Calculated properties

When wolframite-type magnesium tungstate [P2/c, No. 13] (-1% uniaxial deformation along [010]) is calculated with DFT-r2SCAN (remark: doubtful: two programs disagree under PBEsol), the hole mass (harmonic mean over directions) is 2.416 m_e. We ran DFT-PBEsol on tetragonal FeCu12In3 [P4/mmm, No. 123] (constrained to the FePt12In3 lattice) and found that its net moment is 0.18 μB/atom. We ran DFT-r2SCAN on tetragonal Fe2Rh8Zn2SnPb3 [I4/mmm, No. 139] (+1.6% strain along [001], no Poisson relaxation) and found that its net moment is 0.52 μB/atom. We ran r2SCAN-L on SnPt3Te8 [P-3m1] and found that its density of states within about 0.4 eV of the Fermi level is 0.381 states/eV per atom. We ran MACE-MPA-0 (machine-learned potential) on tetragonal LiAg4Zn4 [I4/mmm, No. 139] and found that its shear modulus (Hill average) is 22.25 GPa, its Young's modulus (Hill average) is 60.32 GPa, its elastic constant C11 is 108.3 GPa, its elastic constant C12 is 34.72 GPa, its elastic constant C13 is 62.41 GPa and its elastic constant C33 is 93.98 GPa. When rhombohedral Ir2Co5 [R-3m, No. 166] ((0001)-plane biaxial strain: +1.5%) is calculated with DFT-PBEsol, the strain normal to the (0001) plane is -0.845 %. When C4H5N3O2 (P1) is measured, the volume is 9.69 Å³/atom (105 K, diffraction). We ran r2SCAN+D3(BJ) on triclinic C4H5N3O2 [P1, No. 1] and found that its volume is 9.3 Å³/atom. When orthorhombic ZrV2C [Cmcm, No. 63] ((010)-plane biaxial strain: -1.2%) is calculated with PET-OMat-S (machine-learned potential), the volume is 12.8 Å³/atom.